First-principles data

LiIrS2 (lithium iridium sulfide) [P-3m1]
functional: HISS
lowest optical phonon frequency at Γ (imaginary shown as negative): 156.5 cm-1

ScNbO4 (scandium niobium oxide) [C2/m]
functional: EV93
theoretical min. direct gap: 3.893 eV
observed: ScNbO4 (monoclinic wolframite-type, P2/c): band gap 4.8 eV (powder, UV-vis diffuse reflectance)

Nb6Ga2C (niobium gallium carbide) [P4/mmm]
functional: PBEsol+SOC
density of electronic states g(E) within roughly 0.2 eV on either side of the Fermi level: 0.645 states/eV per atom

Ti-Li-Al compound Ti2LiAl3 [Cmmm]
functional: PET-OMat-S (machine-learned potential)
remark: without LO-TO splitting
highest Γ-point phonon frequency: 424 cm-1

Cs2PdF6 (cesium palladium fluoride) [P-3m1]
functional: DFT (r2SCAN)
remark: doubtful: two programs disagree under PBEsol
length of lattice vector c: 5.018 Å

Pt3Zn [I4/mmm]
functional: DFT-PBEsol
remark: without LO-TO splitting
highest Γ-point phonon frequency: 193 cm-1

GaAsO4 [C222_1]
functional: AM05
theoretical min. direct gap: 3.365 eV

W6MoRh [Cmmm]
functional: DFT-PBEsol
θD^el: 355.9 K